DFT results

rhombohedral In5Ga2P6As [R3m], neutral As on the Ga site (next to 1 As and 3 P), supercell of 42 atoms by HSE06 -> theoretical largest Eg near the Fermi energy 0.662 eV, theoretical HOMO-LUMO energy gap ΔEHL 0.662 eV
Ba3SSe2 [P-3m1] by PBEsol -> theoretical largest Eg near the Fermi energy 1.860 eV, theoretical HOMO-LUMO energy gap ΔEHL 1.860 eV
ZnSb2Te [R3m] by r2SCAN50 (remark: doubtful) -> theoretical largest Eg near the Fermi energy 1.774 eV, theoretical HOMO-LUMO energy gap ΔEHL 1.774 eV
rhombohedral Na3MoO3F3 [R3], neutral He interstitial, supercell of 30 atoms by DSH -> theoretical largest Eg near the Fermi energy 8.440 eV, theoretical HOMO-LUMO energy gap ΔEHL 8.440 eV
rhombohedral HgZn3Te4 [R3m], substitutional Br on the Te site (site 4 of 4), site fraction 1/16 by r2SCAN+D3(BJ) -> theoretical largest Eg near the Fermi energy 0.503 eV, theoretical HOMO-LUMO energy gap ΔEHL 0.000 eV
tetragonal CuInTe2 [I-42d], substitutional Li on the In site, site fraction 1/8 by r2SCAN+rVV10 -> theoretical largest Eg near the Fermi energy 0.579 eV, theoretical HOMO-LUMO energy gap ΔEHL 0.000 eV [experiment: undoped CuInTe2 (I-42d): band gap 0.98 eV]
rutile-type SiO2 by HSE06 -> theoretical largest Eg near the Fermi energy 7.674 eV, theoretical HOMO-LUMO energy gap ΔEHL 7.674 eV [experiment: optical gap 8.75 eV (single crystal, 290 K, optical absorption threshold)]
akimotoite (MgSiO3) [R-3] by DD-r2SCANH -> theoretical largest Eg near the Fermi energy 10.30 eV, theoretical HOMO-LUMO energy gap ΔEHL 10.30 eV [experiment: MgSiO3 (enstatite, Pbca): band gap 8.8 eV (300 K, normal-incidence specular reflectance)]
trigonal Hf4TiS10 [P-3m1] by vdW-DF2 -> theoretical largest Eg near the Fermi energy 0.473 eV, theoretical HOMO-LUMO energy gap ΔEHL 0.473 eV
rock-salt MgO, substitutional Cr on the Mg site, site fraction 1/27 by HSE06 (remark: doubtful) -> theoretical largest Eg near the Fermi energy 2.899 eV [experiment: undoped MgO (rock-salt, Fm-3m): band gap 8.0 eV (approximate value)]
B3 AlSb, substitutional Ni on the Al site, site fraction 1/27 by PBEsol (remark: doubtful: the moment doesn't fit the electron count, so bands are partly filled on this k-mesh) -> theoretical largest Eg near the Fermi energy 0.670 eV, theoretical HOMO-LUMO energy gap ΔEHL 0.000 eV [experiment: undoped AlSb (F-43m): band gap 1.58 eV (indirect)]
monoclinic Ca2YAgSe4 [P2/m] by HSE06 -> theoretical largest Eg near the Fermi energy 1.681 eV, theoretical HOMO-LUMO energy gap ΔEHL 1.681 eV
TeI4 [P-1] by HSE06+D3(BJ) -> theoretical largest Eg near the Fermi energy 1.785 eV, theoretical HOMO-LUMO energy gap ΔEHL 1.785 eV
spinel GeCu2O4 [I41/amd], P substituting for O, 1 in 16 by HSE06 (remark: doubtful) -> theoretical largest Eg near the Fermi energy 1.089 eV, largest single-site spin moment (m_max) 0.754 μB
tetragonal Cu2BiInSe4 [I-42m], substitutional Ti on the Bi site, site fraction 1/4 by HSE06+SOC (remark: doubtful: the step to a band edge, which was taken from another method's bands, may not hold here) -> theoretical largest Eg near the Fermi energy 1.036 eV, theoretical HOMO-LUMO energy gap ΔEHL 1.036 eV
seligmannite CuPbAsS3, neutral As vacancy (site 2 of 2), supercell of 24 atoms by PBEsol -> theoretical largest Eg near the Fermi energy 0.922 eV, theoretical HOMO-LUMO energy gap ΔEHL 0.000 eV [experiment: undoped CuPbAsS3 (Pmn21): band gap 1.33 eV (295 K)]
monoclinic KNbP2O8 [C2/c] by PBEsol -> theoretical largest Eg near the Fermi energy 2.929 eV, theoretical HOMO-LUMO energy gap ΔEHL 2.929 eV
rhombohedral SrLa2SnO6 [R-3] by PBE0 -> theoretical largest Eg near the Fermi energy 6.074 eV, theoretical HOMO-LUMO energy gap ΔEHL 6.074 eV
monoclinic BaSrSn2Se4 [P2/m], substitutional Bi on the Se site (next to 1 Ba, 3 Sn and 2 Sr), site fraction 1/16 by r2SCAN -> theoretical largest Eg near the Fermi energy 0.837 eV, theoretical HOMO-LUMO energy gap ΔEHL 0.000 eV
chalcopyrite MgSiP2 by AM05+SOC -> theoretical largest Eg near the Fermi energy 1.268 eV, theoretical HOMO-LUMO energy gap ΔEHL 1.268 eV [experiment: band gap 2.34 eV (chalcopyrite, UV-vis-NIR transmittance)]
ScBiTe3, sheet by LDA -> theoretical largest Eg near the Fermi energy 1.290 eV, theoretical HOMO-LUMO energy gap ΔEHL 1.290 eV
MnSb2Te4 [P-1], Cu substituting for Mn (site 2 of 2), 1 in 4 by HSE06 (remark: not the ground state) -> theoretical largest Eg near the Fermi energy 0.481 eV, theoretical HOMO-LUMO energy gap ΔEHL 0.000 eV, total spin moment ms of the cell 14 μB, largest single-site spin moment (m_max) 4.377 μB
NaBa4B3N6 [Im-3m], Y substituting for Ba, 1 in 16 by LDA -> theoretical largest Eg near the Fermi energy 1.984 eV, theoretical HOMO-LUMO energy gap ΔEHL 0.000 eV
monoclinic Bi3InS6 [Cm], substitutional Se on the S site (site 3 of 6), site fraction 1/18 by DD-RSH-CAM -> theoretical largest Eg near the Fermi energy 1.480 eV, theoretical HOMO-LUMO energy gap ΔEHL 1.480 eV